Computed values

## HfSnS₂Se₂, 2D sheet, -0.8% in-plane biaxial strain
PBE results
WF: 6.10 eV

## GaN, (0001) plane strained biaxially by -1%
PBE results
unit-cell edge length a: 3.186 angstrom
unit-cell parameter c: 5.267 angstrom
density: 6.005 g/cm^3
average nearest-neighbor distance: 1.955 angstrom
shortest center-to-vertex distance in the Ga coordination polyhedron: 1.955 angstrom
longest Ga bond length in the first coordination shell: 1.972 angstrom
observed: unstrained GaN (P63mc): a = 3.19, c = 5.189 Å; unstrained GaN (wurtzite, P63mc): density 6.15 g/cm³ (300 K)

## NbWO₅ in I4mm
PBEsol results
formation energy from the elements: -2.28 eV atom⁻¹

## BiSb₃SeTe₅ in Cm, (001) plane strained biaxially by -2%
rev-vdW-DF2 results
remark: doubtful: it relaxed to a cell whose proportions differ from the given one's by over 8%
volume per atom: 31.7 Å^3/atom

## double perovskite Cs₂InSbBr₆
PBE results
arithmetic mean of the Voigt and Reuss shear moduli: 7.19 GPa
Young's modulus (Voigt–Reuss–Hill average): 19.21 GPa
c11: 46.44 GPa
c12: 6.06 GPa
c44: 2.98 GPa
VRH Poisson's ratio: 0.336

## CuAu-I ordered GaInAs₂
PBEsol results
frequency of the lowest Γ-point optical mode (negative values denote imaginary frequencies): 57.61 cm-1

## Au₃Ag₂Cu₂Al₂ in P3m1
MACE-MPA-0 (machine-learned potential) results
formation energy from the elements: -0.14 eV atom⁻¹

## MgZn₃O₄ in Cm, (100) plane strained biaxially by -1.2%
HSE06@PBE results
theoretical band gap: 3.13 eV
observed: Mg0.25Zn0.75O (alloy, wurtzite, P63mc): band gap 3.8 eV (film, 300 K, optical absorption)

## MgFeAu in Amm2, under 5 GPa pressure
AM05 results
total magnetic moment per atom: 0.83 μB per atom

## cubic Ti₂C
LDA results
average DOS within approximately ±0.4 eV of the Fermi level: 0.509 states/eV per atom

## cubic TiO₂ in Fm3̄m
rSCAN results
theoretical band gap: 1.48 eV
observed: TiO2 (TiO2(B)): band gap 3.0 eV (n-type)

## Li₃FeN₂ in Ibam, uniaxial strain ∥ [010]: +1%
PET-OMat-S (machine-learned potential) results
volume per atom: 9.1 Å^3/atom

## CdCoO₂ in Pbam
r2SCAN results
theoretical band gap on the k-point mesh, which may exceed the true gap (0 if below 0.1 eV): 0.00 eV

## fluorite-type SnO₂ in Fm3̄m
PBE results
average DOS within approximately ±0.2 eV of the Fermi level: 0.032 states/eV per atom
arithmetic mean of the Voigt and Reuss shear moduli: 49.61 GPa
Young's modulus (Voigt–Reuss–Hill average): 135.7 GPa
c11: 438.2 GPa
c12: 36.49 GPa
c44: 8.50 GPa
observed: SnO2 (P42/mnm): shear modulus 101.7 GPa, Young's modulus 263 GPa (298 K)

## Li₂Sn₂O₅ in Ccc2, uniaxial strain ∥ [010]: +1.5%
PBE+D3(BJ) results
hole effective mass (harmonic mean over directions): 3.320 m_0

## HfMoN₂ in P4/mmm
r2SCAN results
volume per atom: 10.9 Å^3/atom

## Mn₃Ir in P6₃/mmc, uniaxial strain ∥ [11̄00]: -2.25%
PBE+SOC results
average DOS within approximately ±0.2 eV of the Fermi level: 1.095 states/eV per atom

## In₅Sb₄Bi in I4̄m2
PET-OMAD-S (machine-learned potential) results
arithmetic mean of the Voigt and Reuss shear moduli: 20.82 GPa
Young's modulus (Voigt–Reuss–Hill average): 53.80 GPa
c11: 75.40 GPa
c12: 20.94 GPa
c13: 34.04 GPa
c33: 59.01 GPa

## ScAlO₃ in R3, R3 atomic arrangement with 50% mixed pairs
rigid-ion Morse (force field) results
total energy minus that of the R32 configuration in which 75% of pairs are unlike: -17.82 meV atom⁻¹

## orthorhombic PdGe
PBEsol results
volume per atom: 15.8 Å^3/atom
observed: volume 15.75 Å³/atom (diffraction)

## WMo3 in Cmmm, -1.5% uniaxial strain along [010]
r2SCAN results
frequency of the lowest Γ-point optical mode (negative values denote imaginary frequencies): 101.7 cm-1

## Ta3NbO10 in Pm, +4.5% biaxial strain in the (100) plane, other dimensions held
PBEsol results
theoretical band gap: 1.41 eV

## Sn₃Pb₃C₄Ge₂ in P3m1, under 4.5 GPa pressure
rev-vdW-DF2 results
relative volume change: -5.698 %

## Ti₂HfCN₂ in P3m1
MACE-MPA-0 (machine-learned potential) results
volume per atom: 10.6 Å^3/atom

## GaAlSb₂ in R3m
SevenNet-0 (machine-learned potential) results
bulk modulus B: 45 GPa

## ZnSn3O4 in P4mm
PBEsol results
electron band mass: 0.51 m_0

## La₂NiAlO₆ in P4/mmm
LDA results
remark: doubtful
max. atomic spin moment ms: 0.177 μ_B

## zinc blende ZnS in F-43m
PET-MAD-S 1.6+D3(BJ) (machine-learned potential) results
arithmetic mean of the Voigt and Reuss shear moduli: 34.41 GPa
Young's modulus (Voigt–Reuss–Hill average): 89.99 GPa
c11: 105.4 GPa
c12: 64.25 GPa
c44: 48.57 GPa
observed: shear modulus 31.5 GPa (sphalerite, 298 K, isotropic average), Young's modulus 73.8 GPa (multispectral grade, hot isostatically pressed), C11 104.62 GPa (cubic, single crystal, 298 K, constant E), C12 66.6 GPa (zincblende), C44 46.13 GPa (cubic, single crystal, 298 K, constant E)

## Ca₄Mg₇Zn in Amm2, (001) plane strained biaxially by +1%
PBEsol results
longest Zn bond length in the first coordination shell: 3.592 angstrom
(001) out-of-plane strain: -0.633 %

## L10 FePd in P4/mmm
PBE results
average DOS within approximately ±0.2 eV of the Fermi level: 0.693 states/eV per atom
mean carrier speed at the Fermi energy: 4.563 10⁵ m/s
spin polarisation near the Fermi level: -59.19 %
max. atomic spin moment ms: 2.962 μ_B
directionally averaged bare plasma frequency: 6.413 eV
basal-plane Drude plasma energy ħω_p: 6.473 eV
observed: ordered moment 3.01 μB (for Fe, extrapolated from room temperature to 0 K, by neutron diffraction)

## VMo₂C₃ in P6̄m2
SevenNet-l3i5 (machine-learned potential) results
c44: 142.2 GPa
VRH Poisson's ratio: 0.301
speed of sound (longitudinal, polycrystalline): 8.556 km/s
shear sound speed (polycrystalline): 4.563 km/s
elastic-constant Debye temperature TD: 702.8 K

## Zr₄S₄Te₃Se, 2D sheet
PBEsol results
WF: 4.84 eV